DFT results

Task: estimate the HSE06 result for hcp Ru (P63/mmc) (-1.5% uniaxial strain along [11-20]) (remark: without LO-TO splitting).
Answer: highest phonon wavenumber at q = 0 (without LO–TO splitting) 263 cm-1

Task: estimate the PET-OMat-S (machine-learned potential) result for intermetallic Ti2TaMo3 (P4mm).
Answer: bulk modulus B 173 GPa

Q: What does LDA give for intermetallic TiZnAl (P-6m2) (keeping the TiZnGa lattice)?
A: The softest optical mode frequency at q = 0 (negative if unstable) is 115.0 cm-1.

Q: What does PET-OMAD-S+D3(BJ) (machine-learned potential) give for Ca2BeSbBi (Cmc21) (remark: without LO-TO splitting)?
A: The highest phonon wavenumber at q = 0 (without LO–TO splitting) is 391 cm-1.

Task: estimate the HSE06 result for Ni3In2Bi (P-6m2) (remark: doubtful).
Answer: electronic density of states near the Fermi level (within about 0.2 eV) 0.245 states/eV per atom

Task: estimate the r2SCAN+D3(BJ) result for Nb2S3Se (Pm).
Answer: computed energy band gap 0.00 eV

Task: estimate the r2SCAN result for BaRhCu2 (R3m) (remark: doubtful: two programs disagree under PBEsol).
Answer: lattice parameter c 16.20 angstrom

Task: estimate the PET-OMat-S (machine-learned potential) result for β-BeO.
Answer: volume per atom 7.3 Å³ per atom
When BeO (P42/mnm) is measured, the volume is 6.97 Å³/atom (diffraction).